At the r2SCAN level, HfTi2Sn (space group No. 63) shows a ratio of the second-largest to the largest principal plasma energy of 0.89, a planar-surface α_s of 46 %, a visible light transmission (VLT) at 200 nm film thickness of 0.00 %, a quasi-static Q_LSPR (−ε_1/ε_2) at 555 nm of 0.00, a reflectivity at 555 nm of 51 % and a reflectance contrast between polarisations at 555 nm of 4 points.
According to r2SCAN+rVV10, MnHfI6 (space group No. 163) has a density of 5.54 g/cm3, a decomposition energy (negative if stable) of -10 meV per atom and a cohesion energy of 3.31 eV/atom.
According to r2SCAN+rVV10, Ti4GaSn (space group No. 187) (remark: the magnetic order is undecided) has a maximum local magnetic moment of 0.34 μB, a μ_0M of 0.10 T and an abs(P(E_F)) of 36 %.
According to r2SCAN+rVV10, Ba2TeBr2 (space group No. 164) has a phononic thermal conductivity κ_ph parallel to the crystallographic a axis at 300 K from the BTE at the r2SCAN level of 1.62 W/(m K), a lattice thermal conductivity along the b axis at 300 K (BTE, r2SCAN) of 1.62 W/(m K), a lattice thermal conductivity along [001] at 300 K obtained by solving the BTE with r2SCAN force constants of 1.85 W/(m K), a Λ_50 at 300 K (phonon BTE, r2SCAN) of 15.0 nm, an average LTC at 300 K excluding isotope scattering, from r2SCAN Boltzmann transport calculations of 1.70 W/(m K) and a proportion of heat-carrying phonon scattering due to four-phonon interactions in an r2SCAN BTE calculation at 300 K of 10.6 %.
According to r2SCAN+rVV10, Li3InGe (space group R3m) has a density of 4.06 g/cm3, a decomposition energy (negative if stable) of 63 meV per atom, a cohesion energy of 2.62 eV/atom and a density of states at the Fermi energy of 0.16 per eV per atom.
According to HSE06+D3, YBiTe3 (space group No. 160) (temperature: 300) has a lattice thermal conductivity along the c axis at 300 K (BTE, HSE06) of 1.80 W/(m K).
According to r2SCAN, CaAu2In (space group No. 194) (wavelength: 633, thickness: 10) has a minimum plasma energy over polarizations of 4.32 eV, a ratio of the second-largest to the largest principal plasma energy of 1, a reflectivity at 633 nm of 74 %, a quasi-static Q_LSPR (−ε_1/ε_2) at 633 nm of 1.43, a lightness index L* of 86 and an a* (redness/greenness) of -4.
At the Boltzmann equation in r2SCAN level, MgCrO4 (space group No. 63) shows a r2SCAN BTE coherent share of κ_lat at 300 K of 3.34 %, a lattice thermal conductivity anisotropy κ_max/κ_min at 300 K (r2SCAN) of 1.81, a lowest directional κ_L at 300 K (r2SCAN) of 7.34 W/(m K), an average frequency-normalised phonon broadening at 300 K at the r2SCAN level of 1.5 % and a Tr(κ_L)/3 at 300 K from DFT (r2SCAN) and the Boltzmann transport equation of 9.65 W/(m K).
According to r2SCAN+rVV10, AgZn2InTe4 (space group No. 121) has a density of 5.83 g/cm3, a decomposition energy (negative if stable) of 10 meV per atom and a cohesion energy of 2.80 eV/atom.
At the r2SCAN+rVV10 level, the (01-18) surface of Sc3MgAu4 (space group R-3m) shows a surface energy per unit area of 1.38 J m⁻².
According to r2SCAN+rVV10, NbAu3 (space group No. 139) has an intraband plasma frequency for a-axis polarisation of 4.18 eV, an unscreened plasma frequency along b of 4.18 eV, a plasma frequency for light polarized along c of 4.05 eV and a plasma frequency maximized over polarization directions of 4.18 eV.
At the r2SCAN level, Cs12Rb3Au4 (space group No. 229) shows a reflectance contrast between polarisations at 633 nm of 0 points and a CIELAB a* − b* of -1.0.
According to r2SCAN+rVV10, AuIn5Se4S4 (space group P-42m) has a ΔH_f of -0.60 eV/atom.
According to r2SCAN, PtInGe (space group F-43m) has a net spin moment of 0.00 Bohr magnetons per atom.
At the a learned potential, quasi-harmonic to first order, on a structure that the potential relaxed and DFT didn't level, ScGe (space group No. 63) shows a MLIP-predicted CLTE at T = 300 K, averaged over the three axes of 11.4 10⁻⁶/K, an average linear CTE (300–1000 K, MLIP) of 12.0 10⁻⁶/K, a thermodynamic Grüneisen parameter at 300 K computed with a machine-learned interatomic potential of 1.61, a thermal pressure coefficient αK_T at 300 K (MLIP) of 3.29 MPa/K, a MLIP-predicted coefficient of thermal expansion α_a at 300 K of 9.9 10⁻⁶/K and a b-axis CTE at 300 K (ML potential) of 12.1 10⁻⁶/K.
According to r2SCAN+rVV10, BiNiSe (space group No. 198) has a ΔH_f of -0.27 eV/atom.
At the Boltzmann equation in PET-OMat, on a structure that the potential relaxed and DFT didn't, with Mg's mass set to 50.9 level, Mg2TiO4 (space group No. 227) (temperature: 300, mass of: Mg, mass: 50.9) shows an average lattice thermal conductivity at 300 K from the Boltzmann transport equation (machine-learned potential, mass of one element changed) of 16.66 W/(m K), a maximum directional κ_lat at T = 300 K from the phonon BTE with an ML potential and an artificial mass for one element of 16.66 W/(m K), a smallest eigenvalue of κ_lat (MLIP, phonon BTE, T = 300 K, one element's mass altered) of 16.66 W/(m K), a ratio of maximum to minimum directional lattice thermal conductivity at 300 K from the Boltzmann transport equation with a machine learning potential and a modified atomic mass for one element of 1.00, a directionally averaged lattice thermal conductivity of the isotopically pure crystal at 300 K from the Boltzmann transport equation using a machine-learned interatomic potential, with a modified mass for one element of 17.03 W/(m K) and a mean frequency-normalised phonon broadening at 300 K from Boltzmann transport using an ML force field with one element's atomic mass artificially changed of 1.55 %.
According to r2SCAN, Pb2Ti3O8 (space group No. 8) has a density of 7.18 g/cm3, a decomposition energy (negative if stable) of 49 meV per atom and a cohesion energy of 5.94 eV/atom.
At the r2SCAN with the gap of HSE06, with independent particles level, Sr2NiIrO6 (space group I4/m) shows a k_film(248 nm) of 0.63 and a film RI at 248 nm of 1.67.
At the r2SCAN with the gap of HSE06, with independent particles level, Ba2Zn2As3 (space group No. 12) shows a k_film(193 nm) of 2.10 and a film RI at 193 nm of 1.37.
According to r2SCAN, β-WB(150) surface (space group No. 63) has a work function of 4.73 eV.
As measured, K2AgP (Cmcm) has a volume of 28.14 Å³/atom (diffraction). According to HSE06, K2AgP (space group Cmcm) has a volume per atom of 28.7 Å³/atom.
According to r2SCAN with the coupling to phonons, La2InGe2 (space group No. 127) has an electronic heat capacity coefficient γ_el (r2SCAN functional) of 8.40 mJ/(mol K²).
According to AMSET without the carriers' screening of phonons (r2SCAN's bands fitted to HSE06's, with spin-orbit coupling), Sr3P14 (space group P21/c) has a μ_n at 600 K from AMSET of 4 cm2/V·s, a (S²σ)_max (n-type, T = 600 K, AMSET) of 7.2 μW/(cm K²), an n-type Seebeck coefficient S (10¹⁹ cm⁻³, 600 K, AMSET) of -503 μV/K, a peak n-type ZT at 600 K with an assumed lattice thermal conductivity of 0.38, an AMSET-calculated n-type mobility at 600 K along the axis with the second-highest mobility of 3 cm2/V·s and an inverse electron lifetime due to polar phonons in the impurity-free crystal at 600 K of 362.5 per ps.
At the r2SCAN level, Ag2In2SeS3(101) surface (space group No. 5) shows a surface energy per unit area of 0.46 J m⁻².
At the anisotropic Eliashberg theory in r2SCAN level, MgB (space group No. 166) shows a T_c (anisotropic Eliashberg, r2SCAN, any SOC correction included) of 23.4 K.
According to r2SCAN, Cu3AsO4(103) surface (space group No. 121) (remark: perhaps lowered by a distortion) has a surface energy per unit area of 0.11 J m⁻².
At the HSE06 level, Ag2BeGeSe4 (space group No. 82) shows a calculated energy band gap of 1.69 eV.
According to r2SCAN+rVV10, Ba3Bi2NbO9 (space group No. 12) has a bulk modulus of 115 GPa.
At the r2SCAN level, the (112) surface of Hf5O2 (space group C2/c) shows a surface energy per unit area of 1.92 J m⁻².
At the r2SCAN+rVV10 level, Nb2Se3 (space group P21/m) shows a transport spin polarisation P_t (negative for minority spin) of 0.00 %, a root-mean-square Fermi speed ⟨v_F²⟩^(1/2) of 2.53 10⁵ m/s, a lowest intraband plasma frequency over all polarization directions of 1.28 eV, a ρλ product of 43.0 10⁻¹⁶ Ω m², a best-axis resistivity scaling figure of merit ρ_0 × λ of 25.8 10⁻¹⁶ Ω m² and a ρ × λ (worst-case axis) of 69.7 10⁻¹⁶ Ω m².
According to r2SCAN+U, Mg2Nb2VO8 (space group No. 15) has a G of 67 GPa and an E-modulus of 176 GPa.